DFT results

PBEsol gives Co2Se3 [R-3] a formation enthalpy of -0.4 eV atom⁻¹.
r²SCAN gives tetragonal Mg4IrCu3 [P4/mmm, tetragonal] a formation enthalpy of -0.2 eV atom⁻¹.
r²SCAN gives tetragonal Ba2SrSn2O7 [I4/mmm, tetragonal] a formation enthalpy of -2.6 eV atom⁻¹.
r²SCAN predicts that CrFe3S4 [P-43m] (remark: doubtful) has a formation enthalpy of -0.6 eV atom⁻¹.
WC predicts that orthorhombic Sr2BiI [Imma, orthorhombic] (remark: doubtful: it includes the strain energy of another functional's geometry) has a formation enthalpy of -1.5 eV atom⁻¹.
BLYP predicts that Mg6Te5Se [C2/m] (remark: doubtful: it includes the strain energy of another functional's geometry) has a formation enthalpy of -0.9 eV atom⁻¹.
PBEsol predicts that Zr4Mn2Ir4NiPtAl4 [I-42m] has a formation enthalpy of -0.7 eV atom⁻¹.
HSE06 gives rhombohedral SrNiBr6 [R-3, rhombohedral] a formation enthalpy of -1.0 eV atom⁻¹.
AM05 predicts that cubic Sr2FeTaO6 [Fm-3m, cubic] has a formation enthalpy of -2.7 eV atom⁻¹.
r²SCAN gives monoclinic Sn8Ge3C5 [Pm, monoclinic] a formation enthalpy of 0.7 eV atom⁻¹.
HSE06 gives orthorhombic Ba6Zn2AgIn3 [Immm, orthorhombic] a formation enthalpy of -0.3 eV atom⁻¹.
SevenNet-0 (machine-learned potential) predicts that hexagonal CoMo2Ru3 [P-6m2, hexagonal] has a formation enthalpy of 0.1 eV atom⁻¹.
rev-vdW-DF2 gives trigonal HfSnPtSe6 [P3m1, trigonal] a formation enthalpy of -0.7 eV atom⁻¹.
rVV10 predicts that trigonal TiVNb2S8 [P-3m1, trigonal] has a formation enthalpy of -1.2 eV atom⁻¹.
r2SCAN-L predicts that orthorhombic Zr8Co3Cu [C222, orthorhombic] (remark: doubtful: it includes the strain energy of another functional's geometry) has a formation enthalpy of -0.2 eV atom⁻¹.
MACE-MPA-0 (machine-learned potential) gives trigonal LaYO3 [P3m1, trigonal] a formation enthalpy of -3.6 eV atom⁻¹.
HSE06 gives Hf3NiRh2 [P4/mmm] (remark: doubtful: it includes the strain energy of another functional's geometry) a formation enthalpy of -0.8 eV atom⁻¹.
PBEsol gives BeCdSi2As4 [I-4] a formation enthalpy of -0.1 eV atom⁻¹.
r²SCAN predicts that trigonal AsInPbCl6 [P312, trigonal] has a formation enthalpy of -1.0 eV atom⁻¹.
PBEsol gives trigonal CoV3Ge2 [P3m1, trigonal] a formation enthalpy of -0.3 eV atom⁻¹.
rev-vdW-DF2 predicts that hexagonal PtTe2 [P6_3mc, hexagonal] has a formation enthalpy of -0.4 eV atom⁻¹. In experiments on PtTe2 (P-3m1), the formation enthalpy is -81 kJ/mol (powder, 298.15 K, calorimetry).
PBEsol predicts that rhombohedral Lu6MoO12 has a formation enthalpy of -3.3 eV atom⁻¹.
PBEsol gives trigonal Ni5CuIn9 [P31m, trigonal] a formation enthalpy of -0.2 eV atom⁻¹.
r²SCAN predicts that Li2SiO3 [Cmc21] has a formation enthalpy of -2.8 eV atom⁻¹. Experiment gives it a formation enthalpy of -1648.1 kJ/mol, or -2.8469 eV/atom (298 K).
HSE06 predicts that Hf4C3S [Cmmm] (remark: doubtful: it includes the strain energy of another functional's geometry) has a formation enthalpy of -1.2 eV atom⁻¹.
PBEsol predicts that cubic MgRhNiIn [F-43m, cubic] has a formation enthalpy of -0.4 eV atom⁻¹.
PET-OMAD-S (machine-learned potential) predicts that rhombohedral W2Nb3C5 [R-3m, rhombohedral] has a formation enthalpy of -0.3 eV atom⁻¹.
r2SCAN+rVV10 predicts that monoclinic SnWS2Se2 [C2/m, monoclinic] has a formation enthalpy of -0.4 eV atom⁻¹.
PBEsol gives trigonal InAlPBi [P3m1, trigonal] a formation enthalpy of 0.0 eV atom⁻¹.
r2SCAN+rVV10 gives ZnCN2 [R-3m] (remark: doubtful: it includes the strain energy of another functional's geometry) a formation enthalpy of -0.2 eV atom⁻¹.
r2SCAN+D3(BJ) predicts that AlSBr [C2/m] has a formation enthalpy of -1.4 eV atom⁻¹.
r²SCAN gives orthorhombic Ni5In2 [Cccm, orthorhombic] a formation enthalpy of -0.1 eV atom⁻¹.